| compound | space group | case | functional | remark | result | measured |
|---|---|---|---|---|---|---|
| Sn$_2$SiGeO$_8$ | Pmmm, orthorhombic | -0.5% biaxial strain parallel to (001) | rigid-ion Morse (force field) | - | energy relative to the unstrained cell 0.957 meV/atom; mean in-plane stress, positive in tension -2.971 GPa | - |
| BN | P$\bar{6}$m2, hexagonal | - | GFN1-xTB (tight binding) | without LO-TO splitting | highest zone-center phonon frequency 1255 cm-1 | BN (hexagonal, AA' stacking, P63/mmc): highest zone-centre phonon 1367 cm⁻¹ (infrared spectroscopy) |
| IrNiSi$_2$ | Pmn2$_1$, orthorhombic | -1.5% biaxial strain parallel to (001) | PBE | - | density of states within about 0.2 eV of the Fermi level 0.178 states/eV per atom; energy relative to the unstrained cell 6.711 meV/atom; mean in-plane stress, positive in tension -5.281 GPa | - |
| InGaAlAs$_3$ | Imm2, orthorhombic | +1.5% biaxial strain parallel to (100) | PBE | - | volume 26.0 Å³/atom | - |
| YLuCl$_6$ | - | sheet, strained +0.75% along both in-plane axes | HSE06@PBE | - | calculated band gap 6.87 eV | - |
| karrooite (MgTi$_2$O$_5$) | Cmcm, orthorhombic | +1.5% biaxial strain parallel to (001) | rigid-ion Morse (force field) | - | energy relative to the unstrained cell 5.435 meV/atom; mean in-plane stress, positive in tension 4.861 GPa | - |
| MgZn$_5$Se$_6$ | R3, rhombohedral | - | PBEsol | - | formation energy -0.75 eV/atom | - |
| MnRu$_3$ | R$\bar{3}$m, rhombohedral | - | PBE | not the ground state | density of states within about 0.2 eV of the Fermi level 1.774 states/eV per atom; mean Fermi velocity 2.825 10⁵ m/s; spin polarisation near the Fermi level 16.63 %; largest spin moment on one atom 3.009 μB | - |
| SnZnS$_2$ | P$\bar{6}$m2, hexagonal | cell parameters taken from PbZnS$_2$ | rVV10 | doubtful | mean electron effective mass 0.67 m_e | - |
| Si2GeSn | P3m1 | -1% biaxial strain in the (0001) plane | PBE | without LO-TO splitting | highest zone-center phonon frequency 373 cm-1 | - |
| FeMgO$_2$ | C2/m, monoclinic | - | LDA | not the ground state | largest spin moment on one atom 3.376 μB | - |
| Zr$_2$NbCN$_2$ | Immm, orthorhombic | - | PBEsol | - | density 7.522 g/cm³; mean distance to the nearest neighbour 2.247 Å; lattice constant a 3.212 Å; lattice constant b 4.495 Å; lattice constant c 9.644 Å; mean distance from the Zr site to its 6 nearest neighbours 2.268 Å | - |